First-principles data

Compound; Symmetry; System; expt.; Theory; Remark; Result
CaCuSn; P-62m; (10-10) surface, 6.4 Å film; -; vdW-DF3-opt2; -; electron work function 3.20 eV
Cu₂InAlTe₄(100) surface; I-4, tetragonal; film thickness 6.1 Å; -; PBEsol+D3(BJ); -; ionisation energy 4.79 eV
Cd₃HgO₄(110) surface; Pmn2₁, orthorhombic; film thickness 9.6 Å; -; GGA-PBEsol; -; ionisation energy 6.00 eV
MgTbNi; Cmcm, orthorhombic; -; -; HSEsol; -; "N(E) within ~0.2 eV of EF 0.501 states/eV per atom; degree of spin polarisation around EF -2.06 %; max. atomic spin moment ms 6.089 Bohr magnetons"
RbTlC₂O₆; R-3, rhombohedral; neutral thallium vacancy defect, 40 atoms/cell; -; DFT-LDA; -; "net spin magnetization integrated over the cell 3 Bohr magnetons; max. atomic spin moment ms 0.226 Bohr magnetons"
Sc₃Co₂Pd; P4/mmm, tetragonal; aluminum dopant on a cobalt site, 1-in-8 replacement; -; r2SCAN+rVV10; -; "N(E) within ~0.4 eV of EF 0.429 states/eV per atom; degree of spin polarisation around EF 29.93 %; max. atomic spin moment ms 1.358 Bohr magnetons"
Zr2Ru3In; P4/mmm; -; -; rev-vdW-DF2; -; N(E) within ~0.4 eV of EF 0.428 states/eV per atom
Ba₄SrIn₆; P-6m2, hexagonal; neutral nitrogen interstitial defect, 33 atoms/cell; -; rev-vdW-DF2; -; N(E) within ~0.4 eV of EF 0.648 states/eV per atom
AuCuF6; P21/c; (010) surface, 8.3 Å film; -; HSE; doubtful: it includes the strain energy of another functional's geometry; specific surface energy 0.04 J m-2
Ge₇Si; P2₁/m, monoclinic; neutral germanium vacancy defect (site 2 of 7), in the germanium-rich limit, using a cell of 64 atoms; -; HSE; doubtful: it includes the strain energy of another functional's geometry; E_f 3.05 eV
6R-tantalum disulphide; -; antimony dopant on a sulfur site (site 1 of 4), 1-in-16 replacement; -; rVV10; doubtful: the cells may differ in a second way, such as a distortion that only some of them made, so their differences needn't come from the stated change; N(E) within ~0.4 eV of EF 0.553 states/eV per atom
Li2O; Pnma; Re substituting for Li (3-fold site), 3.12% Re; -; MN15; -; calculated ε(lowest unoccupied) − ε(highest occupied) 4.905 eV
V₂Ru(10-10) surface; P-3m1, trigonal; film thickness 10.7 Å; -; r²SCAN; -; specific surface energy 2.95 J m-2
V₇Ru; I4/mmm, tetragonal; -; -; r2SCAN+SOC; -; N(E) within ~0.2 eV of EF 1.094 states/eV per atom
TaMn₄Zn; F-43m, cubic; -; -; SCAN+rVV10; doubtful; max. atomic spin moment ms 0.915 Bohr magnetons
Ge₂Si₇C₃; Cm, monoclinic; -; -; GGA-PBEsol; -; E_f 0.25 eV/atom
dihafnium sulfide(11-20) surface; P6₃/mmc, hexagonal; film thickness 5.0 Å; -; BEEF-vdW; doubtful: it includes the strain energy of another functional's geometry; specific surface energy 1.89 J m-2
LaAg₃Sb₂; P-3m1, trigonal; -; -; r²SCAN; -; average volume per atom 23.9 A^3/atom
Nb₂PtSi₂; C2/m, monoclinic; cobalt dopant on a platinum site, 1-in-6 replacement; -; HSE; -; substitution energy E_sub 1.09 eV
TaCo₇; Fm-3m, cubic; molybdenum dopant on a tantalum site, 1-in-4 replacement; -; GGA-PBEsol; doubtful; net spin magnetization integrated over the cell 33.06 Bohr magnetons
Nb₅Fe(100) surface; Cmmm, orthorhombic; film thickness 9.1 Å; -; MS-B86bl; -; magnetic moment per atom 0.14 μB/atom
MgRhNiIn; F-43m, cubic; neutral hydrogen interstitial defect, 32 atoms/cell; -; HISS; doubtful; N(E) within ~0.4 eV of EF 0.311 states/eV per atom
CaMgPt2Al2; P-3m1; (10-10) surface, 15.2 Å film; -; DFT-LDA; doubtful: it includes the strain energy of another functional's geometry; specific surface energy 1.82 J m-2
Sr₃Ir₂Ga₄(010) surface; C2/m, monoclinic; film thickness 8.9 Å; -; GGA-PBEsol; -; specific surface energy 0.97 J m-2
MgAl₂GeO₆(110) surface; C2/c, monoclinic; film thickness 12.5 Å; -; GGA-PBEsol; -; "mean NN distance 1.781 Å; film thickness measured between the outermost atomic centers 12.05 Å; minimum nearest-neighbour distance 1.683 Å"
Ta₂AlC; R3m, rhombohedral; -; -; SevenNet-l3i5 (machine-learned potential); -; average volume per atom 14.6 A^3/atom
indium monoantimonide-IV; Cmcm, orthorhombic; -; InSb (F-43m): density = 5.78 g/cm³ (300 K); GGA-PBEsol; -; "lattice constant a 6.022 Å; b lattice parameter 6.235 Å; c-axis lattice parameter 17.28 Å; density 7.266 g/cc; mean NN distance 2.994 Å; minimum nearest-neighbour distance 2.956 Å"
Sc4PtIn3; P4/mmm; (110) surface, 6.8 Å film; -; HSE; -; electron work function 3.96 eV
YTl2GaI6; R3; neutral Y-on-Tl antisite (site 1 of 2), 30-atom cell; -; HSE; -; "calculated largest gap near EF 1.912 eV; calculated ε(lowest unoccupied) − ε(highest occupied) 1.183 eV; net spin magnetization integrated over the cell 2 Bohr magnetons; max. atomic spin moment ms 0.419 Bohr magnetons"
MgLa7; Fm-3m; neutral La vacancy (next to 10 La and 2 Mg), 32-atom cell; -; WC; -; N(E) within ~0.4 eV of EF 1.403 states/eV per atom
CsAgSe₄; P2₁2₁2₁, orthorhombic; -; a = 5.855, b = 9.09, c = 13.885 Å (on the paper's own axes); GGA-PBEsol; -; "lattice constant a 5.711 Å; b lattice parameter 8.910 Å; c-axis lattice parameter 13.90 Å; density 5.228 g/cc; mean NN distance 2.618 Å; minimum nearest-neighbour distance 2.385 Å"
ScCoP(010) surface; Pnma, orthorhombic; film thickness 3.7 Å; -; r2SCAN+rVV10; -; specific surface energy 2.23 J m-2